Task: estimate the PBE result for Al₅Co₂MnNi₂ (P4/mmm).
Answer: net magnetic moment 0.16 μB/atom

Task: estimate the PBE result for Ba₂MgIrO₆ (Fm3̄m) (with the lattice vectors of Sr₂MgIrO₆).
Answer: net magnetic moment 0.24 μB/atom

Q: What does PBE give for Ba₃ZrRu₂O₉ (P3̄m1)?
A: The net magnetic moment is 0.27 μB/atom.

As measured, unstrained FeBr2 (P-3m1) has a saturation moment per atom of 1.416 μB (in a saturating field, 4.2 K, magnetization above the metamagnetic transition at 3.15 T).
Task: estimate the LDA result for CdI2-type iron(II) bromide (P3̄m1) (uniaxially strained by +2% along [112̄0]).
Answer: net magnetic moment 1.33 μB/atom

Task: estimate the r2SCAN result for LuRe₂FeO₈ (P2/c).
Answer: net magnetic moment 0.00 μB/atom

Q: What does r2SCAN give for LiFe₂Ni₃O₈ (R3m)?
A: The net magnetic moment is 0.21 μB/atom.

Experiment gives MnNi3 (Pm-3m) a saturation moment per atom of 1.1 μB (Cu3Au type, 0 K, ordered state).
Task: estimate the LDA result for L12 MnNi3 (Pm-3m).
Answer: net magnetic moment 1.23 μB/atom

Q: What does PBE give for B2 ErZn (uniaxial strain ∥ [110]: +2%, transverse dimensions constant)?
A: The net magnetic moment is 1.19 μB/atom.

Task: estimate the r2SCAN result for Ba₃RhFeO₆ (R3̄c).
Answer: net magnetic moment 0.46 μB/atom

In the lab, CoFe (Pm-3m) shows a saturation moment per atom of 2.35 μB (CuZn type, 0 K, ordered state).
Task: estimate the PBEsol result for alpha′-CoFe.
Answer: net magnetic moment 2.24 μB/atom

Q: What does r2SCAN give for AgCrSeTe (R3m)?
A: The net magnetic moment is 0.75 μB/atom.

In experiments on unstrained MnNiO3 (R-3), the saturation moment per atom is 0.088 μB (298 K, room temperature, not ground state).
Task: estimate the PW91 result for ilmenite-type MnNiO3 (R-3) (+4.5% uniaxial strain along [1-100], other dimensions held) (remark: not the ground state).
Answer: net magnetic moment 1.00 μB/atom

Q: What does PBE give for ZrCoH₃ (zirconium cobalt hydride) (Cmcm) (+3.38% shear deformation between [001] and [010])?
A: The net magnetic moment is 0.15 μB/atom.

Q: What does HSE06 give for CdMnSe2 (I41/amd)?
A: The net magnetic moment is 0.00 μB/atom.

Q: What does BLYP give for MnZn₃SeTe₃ (Amm2) (external pressure of 1 GPa)?
A: The net magnetic moment is 0.62 μB/atom.

Task: estimate the PBEsol result for KNaFeF₄ (I4mm) (uniaxially strained by +2% along [001]).
Answer: net magnetic moment 0.00 μB/atom

Q: What does SCAN give for CoZnO₂ (P3m1) (P3m1 chemical order, 17% hetero-pairs)?
A: The net magnetic moment is 0.75 μB/atom.

Task: estimate the PBE+U result for K₂NiVF₇ (Imma).
Answer: net magnetic moment 0.36 μB/atom

Measurements on VAu4 (I4/m) find a saturation moment per atom of 0.2 μB (approximate, one of several experimental values).
Task: estimate the LDA result for VAu₄ (I4/m).
Answer: net magnetic moment 0.35 μB/atom

Q: What does WC give for BaLaFe₂O₆ (Fm3̄m) (uniaxially strained by -1% along [111])?
A: The net magnetic moment is 0.67 μB/atom.

Q: What does LDA (VWN) give for MnAu (Pm3̄m) (with the lattice vectors of MnZn)?
A: The net magnetic moment is 0.00 μB/atom.

Q: What does PBE give for TiMoPt₃Co₃ (P4̄m2) (with the lattice vectors of TiMoRu₃Co₃)?
A: The net magnetic moment is 0.13 μB/atom.

Task: estimate the LDA (VWN)+U result for a free-standing 2D crystal of CoCl₂ (cobalt chloride) (uniaxial strain εxx = +4%, x ∥ shortest lattice vector).
Answer: net magnetic moment 1.00 μB/atom

Task: estimate the LDA result for RhCo (R3̄m) (remark: not the ground state).
Answer: net magnetic moment 0.69 μB/atom